[r2SCAN+rVV10] tetragonal BeMgSe2 in I-42d: mean linear thermal expansion at 300 K in the full quasi-harmonic approximation by r2SCAN = 7.2 10⁻⁶/K, share of the positive part of the expansion at 300 K that modes with a negative Grüneisen parameter cancel, by r2SCAN = 12 %
[r2SCAN+rVV10] Cs3BiTe3 in P213, (100) surface: surface energy = 0.21 J/m²
[r²SCAN] orthorhombic NbTa3Tl2O11 in C2221: bulk modulus = 185 GPa
[PBEsol] orthorhombic Al6Zn2Sc3Ge in Pmmm, (1 1 2) facet: surface energy = 1.49 J/m²
[r²SCAN] L12 VNi3 in Pm-3m: density = 8.57 g/cm³, energy above competing phases = 66 meV/atom, cohesive energy = 4.82 eV/atom, states at Fermi level = 1.06 per eV per atom
[r²SCAN] tetragonal WTiSi4 in P4/mmm: density = 6.97 g/cm³, cohesive energy = 5.56 eV/atom, states at Fermi level = 0.295 per eV per atom
[HSEsol] GeS in P63mc: electronic permittivity = 5.52, lowest optical vibration at Γ = -10 cm⁻¹, highest vibration at Γ, with the longitudinal shift = 405 cm⁻¹; vs experimental value: GeS (Pnma): electronic permittivity 14.8 (along c)
[first-order quasi-harmonic phonons in HSE06 (with r2SCAN's k-mesh correction)] monoclinic HfSc3Si4O13N in C2/m: volume at 300 K with vibrations by HSE06 = 11.69 Å³ per atom, share of the positive part of the expansion at 300 K that modes with a negative Grüneisen parameter cancel, by HSE06 = 20 %
[r²SCAN] orthorhombic PdFe2 in Immm, (0 1 1) facet: surface energy = 1.84 J/m²
[r²SCAN] rhombohedral BaGe2P2 in R-3m: volume = 23.7 Å³ per atom; vs experimental value: BaGe2P2 (P42mc): volume 24.66 Å³/atom (diffraction)
[strained cells' levels (r2SCAN, without spin-orbit coupling)] monoclinic Se2S in C2, temperature: 600, bands: hse06, carriers: holes, doping: 19: holes' deformation potential = 1.9 eV
[strained cells' stresses (r2SCAN)] monoclinic AuCa2P in P21/m, temperature: 600, bands: hse06, carriers: electrons, doping: 19: longitudinal modulus, as AMSET was given it = 101 GPa